Calculated properties

At the r2SCAN level, Hf$_{3}$Pd$_{12}$Zn (P4/mmm, #123) shows a volume of 15.5 Å^3/atom.
According to r2SCAN, SrMg$_{22}$Ga$_{6}$ (Fm$\bar{3}$m, #225) has a volume of 22.6 Å^3/atom.
According to r2SCAN, NbPd$_{2}$Pt$_{9}$ (P4/mmm, #123) has a volume of 15.3 Å^3/atom.
According to r2SCAN, LaY$_{2}$Ag$_{2}$Al$_{7}$ (R$\bar{3}$m, #166) has a volume of 19.9 Å^3/atom.
At the r2SCAN level, Bi$_{2}$AuNpO$_{8}$ (P$\bar{1}$, #2) shows a volume of 14.9 Å^3/atom.
At the r2SCAN+rVV10 level, RaErAgTe$_{3}$ (Cmcm, #63) shows a volume of 32.6 Å^3/atom.
According to r2SCAN+rVV10, Y$_{2}$GeSe$_{4}$ (Fd$\bar{3}$m, #227) has a volume of 28.8 Å^3/atom.
According to r2SCAN, Eu1 K3 O6 Sb2 (P-3m1) has a volume of 19.2 Å^3/atom.
At the r2SCAN level, Ca$_{2}$Cu$_{7}$In$_{12}$ (P$\bar{3}$, #147) shows a volume of 20.6 Å^3/atom.
According to r2SCAN, TlBe2F5 (C2/c) has a volume of 14.3 Å^3/atom. Experimentally, TlBe2F5 (P2/c) has a volume of 14.79 Å³/atom (diffraction).
According to r2SCAN, Sr$_{2}$TiPt$_{4}$Ga$_{3}$ (P$\bar{4}$m2, #115) has a volume of 19.7 Å^3/atom.
At the r2SCAN level, Ca$_{2}$HfPt$_{7}$As$_{3}$ (I$\bar{4}$m2, #119) shows a volume of 18.4 Å^3/atom.
At the r2SCAN level, Sc$_{2}$Rh$_{3}$Si$_{5}$ (Ibam, #72) shows a volume of 15.4 Å^3/atom.
At the r2SCAN level, Y$_{3}$Mg$_{4}$Ag$_{4}$ (Immm, #71) shows a volume of 23.1 Å^3/atom.
According to r2SCAN, Sr$_{3}$Ni$_{4}$Zn$_{2}$ (C2/m, #12) has a volume of 20.5 Å^3/atom.
At the r2SCAN level, Ta$_{2}$Fe (I4/mmm, #139) shows a volume of 15.8 Å^3/atom.